Computed values

Within r2SCAN, Sc4SnCN2 (space group P3m1) is found to have a ΔE_f of -1.42 eV/atom. SrPd2Ag3 (space group Cmmm) was studied in r2SCAN, where its net magnetization equals 0.00 Bohr magnetons per atom. lutetium monosilicide (space group Cmcm) was studied in r2SCAN, from the Fermi surface, where its direction-averaged plasma frequency equals 4.27 eV. Within PBEsol, Tl3Pb intermetallic (space group Pm-3m) is found to have a constant-volume pressure rise per kelvin at 300 K from DFT-PBEsol of 3.31 MPa/K and a (∂T/∂P)_S at 300 K from PBEsol of 16.8 K/GPa. Experiment gives HgWO4 (C2/c) a volume of 13.47 Å³/atom (295 K, diffraction). Within r2SCAN, mercury tungstate (space group C2/c) is found to have a V/N of 13.7 A^3/atom. Pb2(HF2)(PF6)F2 (space group P-1) was studied in r2SCAN+rVV10, where its ρ_calc equals 5.91 g/cm³, its E_compound − E_competing phases equals -10 meV per atom and its atomisation energy per atom equals 4.13 eV/atom. Within r2SCAN+D4, at 0 K, by one route, WSeBr4 (space group I4) is found to have a spontaneous polarisation of 52.3 μC cm⁻². Ba2P (space group R-3m) was studied in phonons alone in r2SCAN, at 300 K, where its electron mean free path λ at 300 K (r2SCAN) equals 29.1 nm. Li6Pt7Al16 intermetallic (space group Fm-3m) was studied in r2SCAN, where its hyperbolic window width ΔE equals 0.00 eV, its chroma C* equals 7, its CIELAB L* equals 68, its a* (+ red, − green) equals -6, its b* equals 5 and its minimum plasma frequency over polarization directions equals 3.84 eV. Within an optimally tuned hybrid (PBE-based), CsPbF3 (space group R3c) is found to have a SR exact-exchange weight from optimal tuning of 36.7 % and a spread of the WF selected for tuning of 2.76 Å². scandium titanium nitride (ScTi2N3) (space group Immm) was studied in r2SCAN, where its V/N equals 10.0 A^3/atom. K2Ge(IO3)6 (space group P3) was studied in r2SCAN, of the electrons alone, at long wavelengths, where its refractive index equals 1.769 and its Δn equals 0.079. Within r2SCAN, Ba2Pt2Si (space group Immm) is found to have a ΔE_f of -0.81 eV/atom. KSbS2 (space group C2/c) was studied in r2SCAN, where its calculated Kane energy E_P of the lowest direct interband transition equals 0.00 eV. When MgAlBO4 (Pnma) is measured, the density is 3.48 g/cm³ (sinhalite, single crystal, natural gem, some iron). Within r2SCAN, MgAlBO4 (space group Pnma) is found to have a ρ_calc of 3.47 g/cm³, an E_compound − E_competing phases of -8 meV per atom and an atomisation energy per atom of 6.28 eV/atom. Within r2SCAN, averaged at 300 K, lead chromium selenide (PbCrSe2) (space group Cmcm) is found to have an avg. m_h* of 0.91 m_0. Experimentally, Tl3AgTe2 (P21/c) has a volume of 30.15 Å³/atom (diffraction). Within r2SCAN+rVV10, thallium silver telluride (Tl3AgTe2) (space group P2_1/c) is found to have a V/N of 30.6 A^3/atom. NaMnBi intermetallic (space group P4/nmm) was studied in r2SCAN, where its conduction-band effective mass equals 1.09 m_0. Within r2SCAN+rVV10, LuCuTe2 (space group P21/m) is found to have a ΔE_f of -0.95 eV/atom. As measured, InTe (P63/mmc) has a band gap of 2.1 eV (film, 1 layer, scanning tunnelling spectroscopy). Within HSE06, indium monotelluride (space group P6_3/mmc) is found to have a calculated energy band gap of 0.92 eV. Within PBEsol, TcBe2 intermetallic (space group Fd-3m) is found to have a logarithmically averaged phonon energy ħω_log of 28.1 meV, a λ_L (clean limit) of 40 nm, a clean-limit coherence length of 407 nm, a relative spread of the superconducting gap Δ_k across the Fermi surface of 29 % and an electron–phonon coupling constant times mean square phonon energy of 566 meV². strontium iodate (space group P2_1) was studied in r2SCAN, where its piezoelectric d coefficient for hydrostatic loading equals 11.5 pC/N, its highest piezoelectric charge constant in shear equals 52.0 pC/N and its highest piezoelectric coupling k² for thickness-shear vibration equals 33.4 %. Within PBE, LaSnBi intermetallic (space group Cmcm) is found to have a ΔE_f of -0.74 eV/atom. Within r2SCAN, SrAg4Cd2 intermetallic (space group I4/mmm) is found to have a ΔE_f of -0.21 eV/atom. Within r2SCAN, potassium niobium tungsten oxide (KNbWO6) (space group Pnma) is found to have a V/N of 15.6 A^3/atom. lithium magnesium nitride (space group P4/nmm) was studied in r2SCAN, of the electrons alone, at long wavelengths, where its refractive index equals 2.246 and its Δn equals 0.293. Within r2SCAN, K2Sr(CO3)2 (space group R-3m) is found to have a ΔE_f of -2.15 eV/atom. lanthanum copper silicide (LaCu2Si2) (space group I4/mmm) was studied in phonons alone in r2SCAN, at 300 K, where its electron mean free path λ at 300 K (r2SCAN) equals 12.6 nm. Within r2SCAN, TaFeP (space group F-43m) (temperature: 300) is found to have a four-phonon (4ph) share of scattering among the phonons responsible for heat transport at 300 K from the Peierls–Boltzmann equation in r2SCAN of 4 % and a Λ_50 at 300 K (phonon BTE, r2SCAN) of 134.9 nm. In the lab, CoP2 (P21/c) shows a band gap of 0.34 eV (powder, temperature dependence of resistivity). Within PBE, cobalt diphosphide (space group Pnnm) (compare: structure) is found to have a DFT-PBE energy gap E_g of 0.00 eV. Within r2SCAN, calcium iron nitride (CaFeN) (space group P4_2/mmc) is found to have a ΔE_f of -0.71 eV/atom. Within r2SCAN+D4, gold(I) chloride (space group I4_1/amd) is found to have a V/N of 24.9 A^3/atom.